crystal & symmetry & experimental value & functional & volume [Å³ per atom] \\
\hline
Ba4GaO & P21/m & - & DFT-r2SCAN & 42 \\
SnCaBa & Pnma & - & DFT-HSE06 & 38 \\
SnCuLi$_2$ & Fm$\bar{3}$m & SnCuLi2 (F-43m): volume 15.49 Å³/atom (diffraction) & DFT-r2SCAN & 15 \\
Ti$_5$MgN$_6$ & C2/m & - & DFT-r2SCAN & 9 \\